DFT results

| Formula | Space group | System | Theory | Computed E_gap [eV] | experimental value |
|---|---|---|---|---|---|
| CaNi2Cd | R-3m | - | HSE06 | 0.00 | - |
| CsCl-type TiIr | - | - | HSE06 | 0.00 | TiIr (phase not stated): band gap = 0 eV (a metal, no gap) |
| cubic BaMoO3 | - | -3% uniaxial strain along [111], other dimensions held | r2SCAN | 0.00 | - |
| Mg3N2 (magnesium nitride) | P-3m1 | - | PBEsol | 1.67 | Mg3N2 (Ia-3): band gap = 2.8 eV |
| LiBaBi | P63/mmc | - | evGW0@r2SCAN | 1.25 | - |
| 6H-zinc sulfide | - | - | WC | 1.98 | band gap = 3.84 eV (6H) |
| CuAl2-type iron digermanide | - | -0.8% uniaxial strain along [001] | r2SCAN+rVV10 | 0.00 | unstrained FeGe2 (I4/mcm): band gap = 0 eV (metallic, no gap) |
| Be3CdZn2S6 | P3m1 | - | GW (G0W0@HSE06) | 3.48 | - |